Calculated properties

* AlGa4N4P in Cm: PET-OMat-S (machine-learned potential) formation energy per atom -0.54 eV atom⁻¹
* In2NAs in P-4m2: PET-OMAD-S (machine-learned potential) volume per atom 21.2 Å³ per atom
* Ta2V2CN3 in Pmm2: PBEsol+DMFT largest lasting magnetic moment of any d shell in the paramagnetic regime 0.315 μ_B, highest instantaneous on-site magnetic moment of the d electrons 1.773 μ_B, quasiparticle mass enhancement 1/Z 1.336
* BaPbWO6 in P312: r²SCAN+rVV10 volume per atom 16.2 Å³ per atom
* Y3Tl3ZrTe8 in R-3m: PET-OMAD-S (machine-learned potential) volume per atom 33.9 Å³ per atom
* CaAs2N4 in Cc: DFT-LDA (remark: doubtful: it includes the strain energy of another functional's geometry) formation energy per atom -0.24 eV atom⁻¹
* Ru6Zn2Si3Ge in I4mm: MACE-MPA-0 (machine-learned potential) Debye temperature derived from elastic moduli 448.6 K
* Li2ZnSc2Se4S in Cm: r²SCAN me* 2.37 mₑ
* Ba2SrNb2O8 in R-3m, on the lattice of Ba2SrV2O8: GGA-PBEsol (remark: without LO-TO splitting) highest-frequency Γ mode without LO–TO splitting 902 cm^-1
* Na2Zn2PAs in P-6m2: PET-OMat-S (machine-learned potential) bulk modulus 36 GPa
* HfTiO4 (hafnium titanate) in I41/amd: r²SCAN formation energy per atom -3.53 eV atom⁻¹; vs experiment: HfTiO4 (orthorhombic alpha-PbO2 type, disordered, Pbcn): formation enthalpy -2034 kJ/mol (powder, 298 K, oxide-melt solution calorimetry with tabulated oxide enthalpies)
* Ti2Ir in I4/mmm: HSE (remark: without LO-TO splitting) highest-frequency Γ mode without LO–TO splitting 394 cm^-1
* CsLiH2 in R3m: r²SCAN formation energy per atom -0.10 eV atom⁻¹
* Ba4ZnCuO6 in C2/m: sX-LDA highest spin magnetic moment among all atomic sites 0.760 μ_B
* SrNiAuZn2 in Cmcm: GGA-PBEsol (remark: doubtful) mixing enthalpy with respect to I4/mmm SrAu2Zn2 and I4/mmm SrNi2Zn2 -11.16 meV per atom
* VAu3 in Pm-3m: r²SCAN min. optical phonon freq. at Γ (imag. as negative) 76.11 cm^-1